ZnMoO4 (P2/c): calculated and measured properties

Highest zone-center phonon (calculated without LO-TO splitting)
- calculated, LC-ωPBE: 965.6 cm⁻¹
- calculated, r2SCAN+rVV10: 883 cm⁻¹
- calculated, DFT-LDA: 875 cm⁻¹
- calculated, DFT (PBEsol): 859 cm⁻¹
- calculated, PET-OMat-S (machine-learned potential): 800.7 cm⁻¹
- calculated, MACE-MPA-0 (machine-learned potential): 817 cm⁻¹
- calculated, DFT (r2SCAN): 878.6 cm⁻¹
- calculated, r2SCAN+D4: 884 cm⁻¹
- calculated, r2SCANh: 905 cm⁻¹
- calculated, hybrid DFT (HSE06): 916.5 cm⁻¹
- expt.: 878 cm⁻¹ (powder, FT-Raman)

Band gap
- calculated, DFT (PBEsol): 2.16 eV
- calculated, DFT (r2SCAN): 2.53 eV
- calculated, DD-r2SCANH with spin-orbit coupling: 3.99 eV
- calculated, MS-PBEl: 2.52 eV
- calculated, r2SCAN+D4: 2.51 eV
- calculated, revTPSS: 2.43 eV
- calculated, HSEsol: 3.68 eV
- calculated, DFT-LDA: 2.10 eV
- calculated, GW (G0W0 from r2SCAN): 3.65 eV
- calculated, r2SCAN+rVV10: 2.49 eV
- calculated, hybrid DFT (HSE06): 3.56 eV
- calculated, rev-vdW-DF2: 2.15 eV
- calculated, vdW-DF3-opt2: 2.13 eV
- calculated, AK13: 2.38 eV
- expt.: 3.22 eV (wolframite)
- expt.: 3.17 eV (optical gap, at an unstated temperature, by optical absorption, on a powder of microcrystals)